Simulation summary

## SnC7Si4 [P1]
GFN1-xTB (tight binding) results
Debye temperature derived from elastic moduli: 446.2 K

## Ba₆NaCd₂In₃ [Immm], (010) in-plane biaxial strain of +2%
r2SCAN meta-GGA results
lattice parameter along the a axis: 6.163 Å
lattice parameter b: 8.449 Å
lattice constant c: 18.52 Å
crystallographic density Dx: 4.876 g/cm³
average nearest-neighbor distance: 3.691 Å
minimum first-shell distance around Na: 3.806 Å

## L10 PdCu
HSE06 hybrid DFT results
volume per atom: 14 Å^3/atom
observed: PdCu (Pm-3m): volume = 13.34 Å³/atom (diffraction)

## LuMn₂O₆ [P-31m]
DFT (PBEsol) results
magnetization M: 0.6 Bohr magnetons per atom

## Cd₆S₃Se₂Te [P31m]
PET-OMat-S (machine-learned potential) results
G_VRH: 15.24 GPa
E_VRH: 41.19 GPa
elastic stiffness constant C11: 67.61 GPa
elastic stiffness constant C12: 38.25 GPa
elastic stiffness constant C13: 31.47 GPa
elastic stiffness constant C33: 77.26 GPa

## Cu₂CdGeS₂Se₂ [Fmm2], biaxially strained by -3.6% in the (001) plane, cell otherwise fixed
DFT (PBEsol) results
lowest q = 0 optical phonon frequency ν_opt (minus sign if imaginary): 32.12 cm^-1

## SrCdO₂ [R-3m]
PET-OMat-S (machine-learned potential) results
elastic stiffness constant C44: 34.27 GPa
νH: 0.349
longitudinal acoustic velocity (polycrystalline average): 4.903 km/s
polycrystalline transverse sound velocity: 2.358 km/s
Debye temperature derived from elastic moduli: 317.1 K

## B19 TiPd [Pmma], +1.2% biaxial strain in the (100) plane
HSE06 hybrid DFT results
remark: without LO-TO splitting
maximum zone-center phonon frequency (no LO-TO splitting): 235 cm^-1